Crystal	Symmetry	System	expt.	Functional	Remark	Result
WCrN	P4/nmm	+2% strain applied along the [110] axis	-	PET-OMat-S (machine-learned potential)	-	energy relative to the unstrained structure 8.295 meV atom⁻¹; stress along the uniaxial loading direction (positive for tension) 11.99 GPa
rhombohedral bismuth iron oxide	-	+2% strain applied along the [0001] axis	unstrained BiFeO3 (R3c): volume = 12.47 Å³/atom (295 K, diffraction)	MACE-MPA-0 (machine-learned potential)	not the ground state	average volume per atom 13.3 Å³/atom
α-molybdenum diboride	P6/mmm	+1.5% [0001]/[11$\bar{2}$0] shear strain	-	SCAN	-	N(E) within ~0.2 eV of E$_F$ 0.471 states/eV per atom; Fermi velocity averaged over the Fermi surface 6.780 10⁵ m/s; energy relative to the unstrained structure 0.878 meV atom⁻¹; shear stress 2.187 GPa
GaAl$_6$P$_7$	R3m	+2% strain applied along the [1$\bar{1}$00] axis	-	revPBE	-	energy relative to the unstrained structure 3.345 meV atom⁻¹; stress along the uniaxial loading direction (positive for tension) 2.495 GPa